Calculations on hexagonal Pd3Pt (P-6m2) with r²SCAN yield a crystal density of 14.21 g/cc, a mean nearest-neighbor separation of 2.753 Å, a unit cell dimension a of 2.753 Å, a c-axis lattice parameter of 9.156 Å and a shortest interatomic distance involving Pt of 2.753 Å.
Calculations on trigonal Al5GaP5Sb (P3m1) (on the lattice of GaAl5As5Sb) with HSE yield a theoretical Eg (direct) of 0.623 eV.
With GGA-PBEsol, we obtain for tetragonal AlCInSc2 (P4/mmm) a N(E) within ~0.2 eV of EF of 0.186 states/eV per atom, a Hill shear modulus of 84.99 GPa, a Young's modulus (Voigt–Reuss–Hill average) of 203.1 GPa, an elastic stiffness coefficient c11 of 234.8 GPa, an elastic stiffness coefficient c12 of 21.38 GPa and an elastic stiffness coefficient c13 of 70.98 GPa.
With DFT-LDA, we obtain for tetragonal In2O5Pb2 (P4/mmm) (remark: without LO-TO splitting) an ω_max(Γ) of 730 1/cm.
Calculations on tetragonal Ag2HfLiNaS4 (P-42m) (+2% biaxial strain in the (001) plane, other dimensions held) with evGW0@r²SCAN yield a theoretical electronic band gap of 3.11 eV.
Calculations on orthorhombic B2CuIr2Sc (Cmmm) with GGA-PBEsol yield an atomic volume of 12.2 A^3/atom.
Calculations on rhombohedral ordered Cd0.5Hg0.25Zn0.25S (R3m) (+2% uniaxial strain along [1-100]) with HSE (remark: without LO-TO splitting) yield an ω_max(Γ) of 321 1/cm.
With GGA-PBEsol, we obtain for tetragonal AsIrLa (I41md) (+2% biaxial strain in the (100) plane) (remark: without LO-TO splitting) an ω_max(Γ) of 243 1/cm.
With GGA-PBEsol, we obtain for rhombohedral ClF6Na (R-3) (remark: doubtful) an atomic volume of 13.5 A^3/atom.
Calculations on orthorhombic HfO4Sn (Pmmm) with RPA@r²SCAN yield an E_f of -2.83 eV per atom.
Calculations on HfCu2 (P6/mmm) (+2.25% biaxial strain in the (0001) plane) with PET-OMat-S (machine-learned potential) yield a minimum optical phonon frequency ω_min at the Γ point (imaginary modes negative) of 104.5 1/cm.
With GGA-PBEsol, we obtain for rhombohedral ordered Ge1.5Sn0.5O3 (R-3) a crystal density of 5.920 g/cc, a mean nearest-neighbor separation of 1.977 Å, a unit cell dimension a of 5.425 Å, a c-axis lattice parameter of 14.28 Å and a Ge-site bond length averaged over the 6 nearest neighbours of 2.189 Å.
Calculations on orthorhombic LuO3Y (Pnma) (+1.5% biaxial strain in the (001) plane) with HISS yield a theoretical electronic band gap of 6.91 eV.
With BEEF-vdW, we obtain for Cd4HgS3Te2 (R3m) (+6.75% shear strain between [11-20] and [1-100]) a theoretical electronic band gap of 0.00 eV.
Calculations on rock-salt indium(III) nitride (Fm-3m) (+4.5% shear strain between [110] and [001]) with HSE12+SOC yield a theoretical Eg (direct) of 2.169 eV, a strain-induced change in total energy of 11.21 meV/atom and a τ_shear of 6.453 GPa. Experiment gives unstrained InN (P63mc) a band gap of 0.7 eV (photoluminescence).
With SevenNet-l3i5 (machine-learned potential), we obtain for hexagonal AgK3Te (P63/m) (remark: without LO-TO splitting) an ω_max(Γ) of 184 1/cm.